DFT (LDA) run on SrMgO2 (No. 129), at the lattice parameters of BaMgO2 finished: computed smallest valence-to-conduction band gap at the same k-point = 2.711 eV
DFT-PBEsol run on Bi2O2Se (bismuth oxyselenide) (No. 139), [001] axis strained uniaxially by +1% finished: computed smallest valence-to-conduction band gap at the same k-point = 1.453 eV
DFT-HSE06 run on LaInO3 (lanthanum indate) (No. 194), +2.4% biaxial strain parallel to (0001), zero out-of-plane strain finished: computed smallest valence-to-conduction band gap at the same k-point = 3.741 eV, elastic strain energy = 15.90 meV/atom, half-trace of the in-plane stress tensor (compression negative) = 6.779 GPa
SCAN+rVV10 run on Rb2K3AuO2Te (No. 25) finished: computed smallest valence-to-conduction band gap at the same k-point = 1.467 eV
DD-RSH-CAM run on MgAc2O4 (No. 139) finished: computed smallest valence-to-conduction band gap at the same k-point = 5.270 eV
DFT-HSE06 run on BiNbO4 (bismuth niobate) (No. 36), (001) biaxial strain, ε = -1% finished: computed smallest valence-to-conduction band gap at the same k-point = 3.947 eV [expt.: BiNbO4 (P-1): optical gap = 3.36 eV (at an unstated temperature, by diffuse reflectance, on a polycrystal)]
M06-2X run on Ga2Al4P3Sb3 (No. 115) finished: computed smallest valence-to-conduction band gap at the same k-point = 3.296 eV
DD-RSH-CAM run on AgScS2 (No. 156), at the lattice parameters of AgAlS2 finished: computed smallest valence-to-conduction band gap at the same k-point = 2.369 eV
evGW@r²SCAN run on Cu2ZnI4 (No. 121), [100] axis strained uniaxially by +2% finished: computed smallest valence-to-conduction band gap at the same k-point = 3.479 eV [expt.: Cu2ZnI4 (I-42m): band gap = 3.1 eV (film, optical absorption)]
r²SCAN0 run on WAlO4 (No. 12) finished: computed smallest valence-to-conduction band gap at the same k-point = 3.361 eV
DFT-HSE06 run on CdHg2SnTe4 (No. 82) finished: computed smallest valence-to-conduction band gap at the same k-point = 1.541 eV, directional harmonic mean hole mass ⟨1/mh*⟩⁻¹ = 0.624 mₑ
WC run on KAuSe (No. 63) finished: computed smallest valence-to-conduction band gap at the same k-point = 1.992 eV
DD-RSH-CAM+SOC run on SnPbTi2O6 (P4mm) finished: computed smallest valence-to-conduction band gap at the same k-point = 3.620 eV
r²SCAN-L run on Cs3KAu4 (Pm-3m) finished: computed smallest valence-to-conduction band gap at the same k-point = 1.747 eV
RS-DDH run on Sr4PBiO (I4mm) finished: computed smallest valence-to-conduction band gap at the same k-point = 1.817 eV
HISS run on CuAgIn2Se2Te2 (No. 1) finished: computed smallest valence-to-conduction band gap at the same k-point = 1.327 eV, directional harmonic mean hole mass ⟨1/mh*⟩⁻¹ = 0.262 mₑ
PBE0-1/3 run on gamma-triphosphorus pentanitride finished: computed smallest valence-to-conduction band gap at the same k-point = 6.383 eV
HISS run on Mg2SnHg3Se3Te3 (No. 8), at the lattice parameters of Mg2ZnHg3Se3Te3 finished: computed smallest valence-to-conduction band gap at the same k-point = 1.823 eV
CAM-B3LYP run on Ca3N2 (calcium nitride) (No. 167) finished: computed smallest valence-to-conduction band gap at the same k-point = 4.729 eV [expt.: Ca3N2 (α, anti-bixbyite, Ia-3): band gap = 1.55 eV]
DFT-HSE06 run on Mg4ZnCdAs4 (No. 8) finished: computed smallest valence-to-conduction band gap at the same k-point = 1.259 eV
DFT-HSE06 run on CsGaAsH (No. 156) finished: computed smallest valence-to-conduction band gap at the same k-point = 1.677 eV
DFT-r2SCAN run on KAs4O6I (P6/mmm) finished: computed smallest valence-to-conduction band gap at the same k-point = 3.498 eV
DFT-HSE06 run on NaAg3TiS4 (P-43m) finished: computed smallest valence-to-conduction band gap at the same k-point = 2.921 eV
DFT-HSE06 run on BeZnGe2N4 (No. 82), pressurized to 3 GPa finished: computed smallest valence-to-conduction band gap at the same k-point = 3.921 eV